crystal; symmetry; case; method; remark; result; expt.
O₅V₂; Cmmm, no. 65; -; PBE; -; DOS within ~0.2 eV of EF 0.186 states/eV per atom; -
HfN₄Ti₃; P4/mmm, no. 123; -0.5% biaxial strain parallel to (001); PBE; -; "lattice parameter along the a axis 3.060 Å; unit-cell edge length c 8.676 Å; mass density 7.729 g/cm3; mean distance to the closest neighbouring atom 2.106 Å; minimum first-shell coordination distance d_min of Hf 2.164 Å; longest Hf bond length in the first coordination shell 2.212 Å"; -
SSeZr; -; sheet; PBE; -; ionization energy 5.86 eV; -
GaInO₄Zn; R3m, no. 160; -; PBE; -; volume 12.3 Å³ per atom; -
MoReTe4; -; sheet; PBE; -; vacuum work function 4.36 eV; -
Ba₂O₆TiZr; P4mm, no. 99; -1% biaxial strain parallel to (001); PBE; -; electron band mass 0.65 m₀; -
AgAl₂Ni; P6̄m2, no. 187; -; PET-OMat-S (machine-learned potential); -; "C44 44.48 GPa; Poisson's ratio (Voigt–Reuss–Hill average) 0.319; polycrystalline longitudinal elastic wave velocity vl 4.881 km/s; polycrystalline shear wave velocity 2.517 km/s; Debye temperature ΘD from the average sound velocity 343.2 K"; -
Se₄VZr; Pc, no. 7; -0.8% biaxial strain parallel to (001); PBEsol; -; theoretical band gap Eg 0.00 eV; -
Hg₃S₂Te; C2, no. 5; +3.6% biaxial strain parallel to (100); GW (G0W0@PBE); -; theoretical band gap Eg 1.25 eV; -
delafossite AgN₂Ta; -; -0.5% biaxial strain parallel to (112̄0); PET-MAD-S 1.6 (machine-learned potential); -; "elastic strain energy 0.887 meV atom⁻¹; mean in-plane normal stress in the tension-positive convention -2.117 GPa"; -
CdS₂SeZn₂; I4̄m2, no. 119; -1% [100] uniaxial strain; Stillinger-Weber (force field); -; volume 22.5 Å³ per atom; -
Si₃Sn; P3̄m1, no. 164; (101̄0) in-plane biaxial strain of -1.5%, no out-of-plane cell relaxation; PBEsol; without LO-TO splitting; highest-frequency Γ mode without LO–TO splitting 486 cm^-1; -
Ni4MnGe3; I4/mmm; -; PBEsol; doubtful; DOS within ~0.2 eV of EF 1.197 states/eV per atom; -
ZrO2; P42/nmc; +3.6% uniaxial strain along [110]; rigid-ion Morse (force field); doubtful; "elastic strain energy 27.01 meV atom⁻¹; axial stress under uniaxial loading (tensile positive) 21.54 GPa"; -
CeTe₃; -; sheet; PBEsol; doubtful; "DOS within ~0.2 eV of EF 1.510 states/eV per atom; spin polarization near EF 80.04 %"; -
Sn4S7Se; R3m; +1.2% biaxial strain in the (0001) plane; PW91; doubtful; orientationally averaged effective hole mass (harmonic average) 0.829 m₀; -
Al₃AsP₂; Imm2, no. 44; -; PET-OMat-S (machine-learned potential); -; lowest optical phonon frequency at Γ (imaginary shown as negative) 108.8 cm^-1; -
AlInP₂; P3̄m1, no. 164; -; PBEsol+D3(BJ); -; DOS within ~0.2 eV of EF 0.401 states/eV per atom; -
GeSc₂Te₄; R3̄m, no. 166; -; HSE06; -; theoretical band gap Eg 1.26 eV; -
La2ScAlO6; P4/mmm; -; r2SCAN; -; theoretical band gap Eg 3.41 eV; -
Ga₂P₃Tl; I4̄m2, no. 119; at the lattice parameters of TlIn₂P₃; LDA; doubtful; "C44 41.66 GPa; Poisson's ratio (Voigt–Reuss–Hill average) 0.120; polycrystalline longitudinal elastic wave velocity vl 4.101 km/s; polycrystalline shear wave velocity 2.695 km/s; Debye temperature ΘD from the average sound velocity 298.6 K"; -
anatase-type O₂Sn; -; -; TASK; -; theoretical minimum direct energy gap 3.928 eV; O2Sn (P42/mnm): band gap = 3.6 eV (300 K, optical)
CaF2; Pnma; -1% uniaxial strain along [010]; PBEsol; -; electron band mass 0.54 m₀; -
Co₆TaW; P4/mmm, no. 123; -2.4% [110] uniaxial strain; PBE; doubtful; magnetic moment per atom 0.12 Bohr magnetons per atom; -
HfZrO4; Cmmm; -; r2SCAN; doubtful: it includes the strain energy of another functional's geometry; E − E(C2/m) -19.67 meV atom⁻¹; -
GeSi₇; P4̄3m, no. 215; -; LDA; -; volume 19.9 Å³ per atom; -
alpha-MgO₄S; -; -2.25% [010] uniaxial strain; PBE0@PBE; -; theoretical minimum direct energy gap 8.842 eV; -
CuSbF4; Cmmm; -; PBEsol; -; E_form -1.66 eV/atom; -
B2 CoSi; -; -; revPBE; -; E_form -0.35 eV/atom; CoSi (P213): formation enthalpy = -100 kJ/mol (298 K)
Ta2CSi; R-3m; -; PBE; -; volume 14.2 Å³ per atom; -
Al₆CuNi; P6̄m2, no. 187; -; PET-OMat-S (machine-learned potential); -; "C11 111.1 GPa; C12 136.4 GPa; C13 52.14 GPa; C33 159.3 GPa; C44 16.91 GPa"; -
CdLi₂S₄Si; I4̄, no. 82; -; PBEsol+D3(BJ); -; electron band mass 0.40 m₀; -